Calculated properties

| crystal | symmetry | case | functional | remark | result | lab value |
|---|---|---|---|---|---|---|
| W2Se3Te | - | atomically thin sheet, -2% biaxial strain in its plane | HSE | - | computed E_g 1.9 eV | - |
| orthorhombic Si2Mo2CN | Cmmm | - | MACE-MPA-0 (machine-learned potential) | doubtful: it relaxed to a cell whose proportions differ from the given one's by over 8%; without LO-TO splitting | maximum zone-center phonon frequency (no LO-TO splitting) 574 cm-1 | - |
| orthorhombic Sr2TiHfO6 | Amm2 | +2% biaxial strain in the (001) plane | PET-OMAD-S+D3(BJ) (machine-learned potential) | - | strain energy per atom 9.744 meV atom⁻¹; mean in-plane stress σ_∥ (positive = tensile) 6.016 GPa | - |
| orthorhombic NiAgGa2 | Amm2 | - | r²SCAN | - | DOS within ~0.2 eV of E_F 0.401 states/eV per atom; average band velocity magnitude at E_F 7.203 10⁵ m/s | - |
| VS2 | - | sheet | GGA-PBE | - | DOS within ~0.2 eV of E_F 0.774 states/eV per atom | - |
| trigonal BaAlGeH | P3m1 | - | PET-MAD-S 1.6 (machine-learned potential) | without LO-TO splitting | maximum zone-center phonon frequency (no LO-TO splitting) 1313 cm-1 | highest zone-centre phonon 1250 cm⁻¹ (powder, infrared and inelastic neutron scattering) |
| trigonal PbBeS2 | P3m1 | - | rev-vdW-DF2 | - | hole effective mass m_h* harmonically averaged over directions 0.537 m0 | - |
| orthorhombic Cd3SSeTe | Imm2 | - | optB88-vdW | doubtful: it includes the strain energy of another functional's geometry | ΔE_f -0.6 eV atom⁻¹ | - |